DFT results

[DFT-PBEsol] V2RuFe in P4/mmm, +1.6% biaxial strain in the (100) plane, other dimensions held: computed energy band gap = 0.0 eV
[PBE0@PBE] ZnSiN2 in R3m, +1.2% biaxial strain in the (0001) plane: computed energy band gap = 2.8 eV
[HSE06@PBE] Al2B2N3P in Pmm2, at 0.5 gigapascals: computed energy band gap = 2.2 eV
[DFT (LDA)] Ni3Co4Mn in P-4m2, +2% strain applied along the [001] axis: computed energy band gap = 0.0 eV
[HSE06@PBE] Nb2LiNaO6 in R3: computed energy band gap = 5.1 eV
[PBE0] ordered Si0.5Sn0.5 in Pmma, (001) biaxial strain, ε = -1.6%: computed energy band gap = 0.0 eV
[hybrid DFT (HSE06)] SrZrO3 in Pm-3m, on the lattice of SrTiO3: computed energy band gap = 5.3 eV
[HSEsol] Mg6SeTe5 in P3m1, applied [1-100]–[0001] shear of +3.6%: computed energy band gap = 2.7 eV
[PBE+D3(BJ)] ZrCl4 in P2/c, -1.2% uniaxial strain along [100]: computed energy band gap = 3.6 eV
[DFT (r2SCAN)] Ni3IrSi4 in Cc, +0.8% strain applied along the [001] axis: computed energy band gap = 0.0 eV
[DFT (r2SCAN)] LuYSc2O6 in P4/mmm, on the lattice of LuYAl2O6: computed energy band gap = 2.7 eV
[DFT-PBE] LaSbO3 in P21/m (remark: doubtful): computed energy band gap = 2.1 eV
[GLLB-SC] ordered Sc0.5Ga0.5N in P-4m2, +3% strain applied along the [100] axis: computed energy band gap = 3.4 eV
[mBJ] Hf2SrPbO6 in P4/mmm, at the lattice parameters of BaSrHf2O6: computed energy band gap = 4.2 eV
[HSE06@PBE] W4S7Se in P3m1, +1% biaxial strain in the (0001) plane: computed energy band gap = 1.2 eV
[r2SCAN+rVV10] NaBi2 in Fd-3m: computed energy band gap = 0.0 eV
[r2SCAN+rVV10] Cs2S3 in Cmc21, applied [010]–[001] shear of +5.4%: computed energy band gap = 1.7 eV
[GW (G0W0 from PBE)] ordered Sr0.5Ca0.5F2 in R-3m, (0001) biaxial strain, ε = -1.5%: computed energy band gap = 10.3 eV
[HSE06@PBE] InNbO4 in Cmmm, +1% biaxial strain in the (001) plane: computed energy band gap = 4.0 eV
[revPBE] AlSbO4 in P3121, at 1.5 gigapascals: computed energy band gap = 2.8 eV
[DFT (r2SCAN)] Hf8C3N3 in C2/m, (001) biaxial strain, ε = +2%: computed energy band gap = 0.0 eV
[DFT-PBEsol] ordered Si2.5Ge0.5C2 in P3m1, at 12 gigapascals: computed energy band gap = 0.0 eV
[HSE06+D3(BJ)] NaCl-type BAs: computed energy band gap = 0.0 eV; vs measured: BAs (zincblende, F-43m): band gap = 1.83 eV (single crystal, UV-Vis transmission)
[r2SCAN+D3(BJ)] ordered Zr0.5Ti0.5Cl4 in P2, (001) in-plane biaxial strain of +1.5%, no out-of-plane cell relaxation: computed energy band gap = 2.7 eV
[DFT (r2SCAN)] SnMg2O4 in Pbam: computed energy band gap = 3.4 eV
[PBE0] AlGaIn2N4 in Cm: computed energy band gap = 2.3 eV
[GW (G0W0 from PBE)] GaAs: computed energy band gap = 1.0 eV; vs measured: band gap = 1.42 eV (cubic, direct)
[GW (G0W0 from LDA)] Al3SbAs2 in P3m1, applied [11-20]–[1-100] shear of +6.75%: computed energy band gap = 0.6 eV
[DFT-PBEsol] SnGeSi2O8 in Pm, (010) in-plane biaxial strain of +2%, no out-of-plane cell relaxation: computed energy band gap = 1.6 eV
[r2SCAN+rVV10] NbBiZn2N4 in Pm: computed energy band gap = 1.0 eV
[hybrid DFT (HSE06)] ScSbS3, 2D sheet: computed energy band gap = 1.9 eV
[DFT (r2SCAN)] TiZrPb2O6 in Pmm2, (001) biaxial strain, ε = -1%: computed energy band gap = 2.7 eV